B2 RuTi by PBE0 -> volume 14 Å³/atom; vs measured: volume 14.42 Å³/atom (diffraction)
antifluorite K2Te by r2SCANh -> volume 46 Å³/atom; vs measured: volume 45.15 Å³/atom (diffraction)
Bi2Ca (space group Cmcm, #63) by revTPSS -> volume 30 Å³/atom; vs measured: volume 30.82 Å³/atom (diffraction)
CuBaSF (space group P4/nmm, #129) by revTPSS -> volume 19 Å³/atom